DFT results

SrCaBeSO4F4 (No. 119) was studied in a hybrid's calculation of manganese's light (HSE06 ΔSCF on r2SCAN+U's structure, scaled to measurement), where its Eem(Mn²⁺) equals 2.69 eV.